Computed values

With LDA, we obtain for a sheet of HfZrTaSe6 in R3 (1 layer) a density of states within about 0.2 eV of the Fermi level of 0.434 states/eV per atom.
Calculations on Cs2CuAgO2 in Fmmm with PBEsol (remark: doubtful) yield a mean electronic relative permittivity of 4.110 and a long-wavelength refractive index (mean over directions) of 2.027.
With PBEsol+DMFT, we obtain for CrCoGe in P63/mmc a largest lasting moment of a d shell in the paramagnet of 2.921 μB and a largest instantaneous moment of a d shell of 3.303 μB.
Calculations on Al substituting for Mg in CaMgGa2 in P4/mmm (1 in 8) with PET-MAD-S 1.6 (machine-learned potential) yield a substitution energy of 0.24 eV.
With MACE-MPA-0 (machine-learned potential), we obtain for TiVRuSn in F-43m, #216 a longitudinal speed of sound in a polycrystal of 5.484 km/s, a transverse speed of sound in a polycrystal of 2.643 km/s and an elastic Debye temperature of 351.6 K.
With LDA, we obtain for SrZn2AlSi in I4mm, #107 (remark: doubtful: it includes the strain energy of another functional's geometry) a formation energy of -0.32 eV/atom.
Calculations on the (010) surface of Pb4SSe3 in C2/m (6.4 Å film) with SCAN (remark: doubtful: the gap is so narrow that the bands may be crossed or inverted) yield a computed band gap of 0.14 eV.
Calculations on Zr substituting for Nb in RbNbAsO5Cl in P4/nmm (1 in 4) with PBEsol+SOC yield a net spin moment of the cell of 0.999 μB, a largest spin moment on one atom of 0.386 μB and a largest orbital moment on one atom, in size of 0.000 μB.
Calculations on Ti3SnO8 in P2, #3 with evGW0@r2SCAN yield a computed band gap of 4.40 eV.
With r2SCAN-L, we obtain for a S_O center (next to 2 Ir and 1 Ni) in IrNiO4 in I41md, #109 (substituted fraction x = 1/16) a density of states within about 0.4 eV of the Fermi level of 0.519 states/eV per atom, a spin polarisation near the Fermi level of 14.58 %, a net spin moment of the cell of 4.304 μB and a largest spin moment on one atom of 1.202 μB.
Calculations on a Mg_Co^{×} center in MgVRuCo in F-43m, #216 (32-atom host supercell, chemical potentials taken from the elemental phases) with r2SCAN yield a formation energy of 1.39 eV.
With RS-DDH, we obtain for CdP2 in Pna21 a computed widest gap near the Fermi level of 2.120 eV and a computed gap between filled and empty levels of 2.120 eV. Measurements on CdP2 (phase not stated) find a band gap of 1.93 eV (approximate).
With vdW-DF-cx, we obtain for the (100) NbNiSi surface in Pnma, #62 (film thickness 9.3 Å) a work function of 2.99 eV.
With PBEsol, we obtain for a neutral N vacancy (next to 1 Hf, 2 Nb and 3 Ti) in HfTi5Nb2N8 in I4/mmm (32-atom cell) a density of states within about 0.4 eV of the Fermi level of 0.446 states/eV per atom.
With optB86b-vdW, we obtain for the (110) Ba2SeTe surface in P4/mmm, #123 (film thickness 6.8 Å) (remark: doubtful: it includes the strain energy of another functional's geometry) a surface energy of 0.39 J/m2.
Calculations on an As_Zn^{×} center in La2CdZnAs2O2 in P-4m2, #115 (32-atom simulation cell) with r2SCAN (remark: doubtful: the result may have an error that comes from the set-up or the analysis) yield a mean outward shift of the defect site's first shell of neighbours of 0.094 Å.
Calculations on Hf3Zr2N4 in C2/m, #12 with PET-OMAD-S (machine-learned potential) yield a shear modulus (Hill average) of 112.4 GPa, a Young's modulus (Hill average) of 286.5 GPa and a Poisson's ratio (Hill average) of 0.274.
Calculations on GeSeO in P31, #144 with HSE06 (remark: doubtful: two programs disagree under PBEsol) yield a mean distance from O to its 2 nearest neighbours of 1.768 Å.
Calculations on Zn7Al in I4/mmm, #139 with r2SCAN+D3(BJ) yield a density of states within about 0.2 eV of the Fermi level of 0.273 states/eV per atom.
With PBEsol, we obtain for UScS3 in Cmcm, #63 a lattice constant a of 3.650 Å, a lattice constant b of 11.99 Å and a lattice constant c of 8.965 Å. Measurements on it find a = 3.75, b = 12.11, c = 9.18 Å (single crystal, 100 K, single-crystal X-ray diffraction, on the paper's own axes).
With HSE06, we obtain for a Ta_Mo center in ZrMo2O8 in C2/m, #12 (substituted fraction x = 1/8) (remark: doubtful: it includes the strain energy of another functional's geometry) a substitution energy of -1.19 eV.
Calculations on NiGeO3 in R-3 with PBEsol yield a volume of 9.6 Å³/atom.
Calculations on LaYMg6 in P4/mmm with r2SCAN yield an elastic constant C33 of 60.20 GPa, an elastic constant C44 of 40.98 GPa, a Poisson's ratio (Hill average) of 0.211, a longitudinal speed of sound in a polycrystal of 5.054 km/s, a transverse speed of sound in a polycrystal of 3.058 km/s and an elastic Debye temperature of 342.2 K.
With r2SCAN, we obtain for CaPdGe in P21/c, #14 a density of states within about 0.4 eV of the Fermi level of 0.371 states/eV per atom.